- rhombohedral LuRbSe<sub>2</sub> (R-3m), +1.5% uniaxial strain parallel to [0001]: DFT (PBE) lattice constant a 4.152 Å, length of lattice vector c 24.29 Å, density 5.747 g/cm³, average distance from each atom to its closest neighbor 3.005 Å, minimum first-shell distance around Lu 2.852 Å, longest Lu–X distance (X = first-shell neighbor) 2.852 Å; vs lab value: unstrained LuRbSe2 (R-3m): a = 4.129, c = 23.614 Å (153 K, X-ray diffraction)
- monoclinic Ga<sub>3</sub>InO<sub>6</sub> (Cm): DFT (PBE) lattice constant a 12.55 Å, unit cell dimension b 3.159 Å, length of lattice vector c 6.134 Å, density 5.923 g/cm³, average distance from each atom to its closest neighbor 1.930 Å, conventional unit cell angle β 104.5 °
- tetragonal TiHf<sub>3</sub>Se<sub>8</sub> (P-4m2): WC (remark: doubtful: it includes the strain energy of another functional's geometry) ΔE<sub>f</sub> -1.01 eV/atom
- orthorhombic Zr<sub>3</sub>HfO<sub>8</sub> (Pmm2), +1.6% biaxial strain in (100), no Poisson relaxation: DFT (PBE) calculated band gap 4.11 eV
- triclinic Sb<sub>2</sub>TaVO<sub>8</sub> (P-1): PBE+U V/N 14.3 Å³/atom
- monoclinic Ga<sub>4</sub>SrBaTe<sub>8</sub> (C2), +1.5% uniaxial strain parallel to [001]: DFT (PBEsol) lattice constant a 10.62 Å, unit cell dimension b 8.239 Å, length of lattice vector c 10.78 Å, density 5.511 g/cm³, average distance from each atom to its closest neighbor 2.760 Å, minimum first-shell distance around Ga 2.642 Å
- orthorhombic GeNbCSn (Pmm2): PET-OMat-S (machine-learned potential) (remark: doubtful: it relaxed to a cell whose proportions differ from the given one's by over 8%) V/N 20.3 Å³/atom
- tetragonal LiNaB<sub>2</sub>O<sub>4</sub> (I-4): SCAN (remark: doubtful) directionally averaged hole effective mass (harmonic mean) 3.443 m0
- hexagonal PtSrSb (P-6m2), (0001) in-plane biaxial strain of +0.75%: DFT (PBEsol) (remark: without LO-TO splitting) highest Γ-point phonon frequency 183 cm-1
- orthorhombic VMnTlF<sub>7</sub> (Cmcm): PBE+U ΔE<sub>f</sub> -2.83 eV/atom
- Sn3S2Se (I4/mmm): DFT (LDA) V/N 24.0 Å³/atom
- AuBiAsCl (R3m): MACE-MPA-0 (machine-learned potential) (remark: doubtful: it relaxed to a cell whose proportions differ from the given one's by over 8%) V/N 30.8 Å³/atom
- tetragonal HfNbO4 (I41/amd, #141): DFT (PBE) (remark: doubtful) DOS within ~0.4 eV of E<sub>F</sub> 0.625 states/eV per atom
- α-LiGaO2 (R-3m): DFT (r2SCAN) (remark: doubtful) directionally averaged hole effective mass (harmonic mean) 1.567 m0
- lithium niobate-type ZnGeO<sub>3</sub>: DFT (PBEsol) lattice constant a 5.035 Å, length of lattice vector c 13.09 Å, density 6.448 g/cm³, average distance from each atom to its closest neighbor 1.900 Å, minimum first-shell distance around O 1.880 Å, longest O–X distance (X = first-shell neighbor) 1.977 Å
- cubic In<sub>4</sub>ZnMgO<sub>8</sub> (F-43m): DFT (PBE) density 6.060 g/cm³, average distance from each atom to its closest neighbor 2.097 Å, lattice constant a 9.053 Å, average nearest-neighbor distance at the 4-coordinate Mg site 2.051 Å